Simulation summary

## SnPb3Ge4 (space group P3m1)
r2SCAN+rVV10 results
computed band gap: 0.0 eV

## monoclinic Sc4PAsBi2 (space group P2/m), 0.5 GPa
HSEsol+SOC results
computed band gap: 0.0 eV

## rhombohedral InGa5AlP7 (space group R3m)
HSE06 results
computed band gap: 2.0 eV

## BaPtGaSn2 (space group Fmm2)
HSE12s results
computed band gap: 0.0 eV

## SrPd2P4 (space group I4/mmm)
HSE06 results
computed band gap: 0.0 eV

## triclinic Ca3At4I2 (space group P-1)
HSE06+D3 results
computed band gap: 4.3 eV

## InGaTe (space group P3m1), +1% uniaxial strain along [0001]
PBEsol results
computed band gap: 0.0 eV

## hexagonal GaAl2N3 (space group P6_3mc)
AM05 results
computed band gap: 3.2 eV
measured: GaAl2N3 (alloy, P63mc): band gap = 4.87 eV (film, optical transmittance and reflectance)

## monoclinic SnPtS2Te2 (space group P2/m), uniaxial strain ∥ [100]: -3.6%
optB88-vdW results
computed band gap: 0.0 eV

## tetragonal LiAg2SbS4 (space group I-4), uniaxial strain ∥ [110]: +1%, transverse dimensions constant
PBEsol+D3(BJ) results
computed band gap: 0.8 eV

## hexagonal CaZn2Si2 (space group P6_3/mmc)
HISS results
computed band gap: 0.0 eV

## rhombohedral Mg2Sc3AlO8 (space group R-3m)
GW (G0W0 from r2SCAN) results
computed band gap: 6.8 eV

## CaSnO3 (space group Cmcm), -2% uniaxial strain along [100]
QSGW results
computed band gap: 5.9 eV
measured: unstrained CaSnO3 (Pnma): band gap = 4.4 eV (powder, diffuse reflectance)

## tetragonal CsCaBN2 (space group I-4m2)
MS2 results
computed band gap: 0.8 eV

## monoclinic SrCaMgTeO6 (space group Cm)
HSE06 results
computed band gap: 4.8 eV

## rhombohedral In3GaP2Sb2 (space group R3m), +2.4% biaxial strain parallel to (0001)
r²SCAN results
computed band gap: 0.0 eV

## rhombohedral AuAgBr6 (space group R-3)
r2SCAN+rVV10 results
computed band gap: 0.4 eV

## monoclinic CaFeOTe (space group P2_1/m)
HSE06 results
computed band gap: 2.5 eV

## triclinic In2Se5S (space group P1), uniaxial strain ∥ [001]: +2%
HSE06+D3(BJ) results
computed band gap: 1.4 eV

## Mg5Se4Te (space group R3m)
r2SCANh+SOC results
computed band gap: 2.4 eV

## rhombohedral RbKO (space group R-3m)
LDA results
computed band gap: 1.5 eV

## InCl2I (space group C2/m)
evGW0@r2SCAN results
computed band gap: 5.1 eV

## tetragonal In2AsBi (space group I-42d)
PBEsol+D3(BJ) results
computed band gap: 0.0 eV

## hexagonal AgCN (space group P6mm)
HSE06+D3 results
computed band gap: 3.4 eV